DFT results

NiNb3F18 in #155
functional: r2SCAN+rVV10
average volume per atom: 13 Å^3/atom

RbNaBa5Sc4Sn4 in #107
functional: r2SCAN+rVV10
remark: the magnetic order is undecided
largest local moment: 0.45 μ_B
μ_0M_s: 0.00 T
magnitude of the spin polarization at the Fermi level: 0.00 %
FM stabilisation energy against the most favourable competing order: -1 meV per magnetic atom

MgSi24As28 in #12
functional: HSE06 hybrid DFT
calculated smallest direct gap: 0.84 eV

Mn9Cu2Al5 in #123
functional: r2SCAN meta-GGA
theoretical density: 5.78 g cm⁻³
E_compound − E_competing phases: 64 meV/atom
atomization energy per atom: 3.61 eV per atom
DOS at EF: 0.54 per eV per atom

indium arsenide in #58
functional: r2SCAN+rVV10
average volume per atom: 28 Å^3/atom
experimental value: InAs (F-43m): volume 27.79 Å³/atom (diffraction)

Ba3HgTe3 in #129
functional: r2SCAN+rVV10
formation energy per atom: -1.8 eV per atom

Cu2Mo4O13 in #2
functional: HSE06 hybrid DFT
calculated smallest direct gap: 1.77 eV

USiSe in #139
functional: r2SCAN meta-GGA
shear elastic modulus: 57 GPa
modulus of elasticity: 139 GPa

Cs3Cu2Cl5 in #62
functional: r2SCAN+rVV10
magnetization M: 0.0 Bohr magnetons per atom

Mg2GeS4 in #62
functional: r2SCAN meta-GGA
magnetization M: 0.0 Bohr magnetons per atom

Ca7Mn8Si17O48 in P1
functional: r2SCAN+U
theoretical density: 3.49 g cm⁻³
E_compound − E_competing phases: 54 meV/atom

CaLaTh2N4 in P2/m
functional: r2SCAN meta-GGA
surface energy of the most stable facet and termination: 0.86 J/m²
work function Φ for the most stable facet and termination: 1.75 eV

MgCd2Se3 in Cmc21
functional: r2SCAN+rVV10
calculated energy gap: 1.8 eV

Ni5Pt6 in #1
functional: r2SCAN meta-GGA
shear elastic modulus: 80 GPa
modulus of elasticity: 215 GPa

Ga4RhN5 in #115
functional: r2SCAN meta-GGA
shear elastic modulus: 85 GPa
modulus of elasticity: 222 GPa

Na3Sr2SbO6 in #70, H_i center
functional: the study of a defect in HSE06 (with r2SCAN's lattice and size correction)
E_f(H_i⁺, EF = E_VBM) from HSE06 referenced to H2(g): -1.96 eV